First-principles data

Rh2GeSb in Pmc21; vdW-DF-cx; computed VBM–CBM gap 0.00 eV
GeF2 (germanium difluoride) in P212121; HISS; computed VBM–CBM gap 5.79 eV
MgMn2Se2Te in Imm2; HSE (remark: not the ground state); computed VBM–CBM gap 2.10 eV
cubic antiperovskite Sr3NSb, -3% equibiaxial strain in (001); HSE; computed VBM–CBM gap 0.71 eV [measured: unstrained Sr3NSb (Pm-3m): band gap = 1.15 eV (powder, diffuse reflectance)]
Cd4ZnSe2Te3 in R3m; HSE; computed VBM–CBM gap 1.11 eV
BaZnO2 (barium zincate) in R-3m, P = 3 GPa; r²SCAN; computed VBM–CBM gap 2.83 eV
BaPtZn in Cmcm; BEEF-vdW; computed VBM–CBM gap 0.00 eV
Zn3Al in C2/m; HSE; computed VBM–CBM gap 0.00 eV
TiMnTe4 in P-3m1; rev-vdW-DF2; computed VBM–CBM gap 0.00 eV
Sc2Te3 (scandium(III) telluride) in R-3c; AM05; computed VBM–CBM gap 0.33 eV
ScZrIr2 in P4/mmm; HSE; computed VBM–CBM gap 0.00 eV
Ba2IrO4 in I4/mmm, -1% equibiaxial strain in (110); HSE12+SOC; computed VBM–CBM gap 0.00 eV [measured: Ba2IrO4 (I4/mmm): band gap = 0.11 eV (film, 295 K, optical absorption edge)]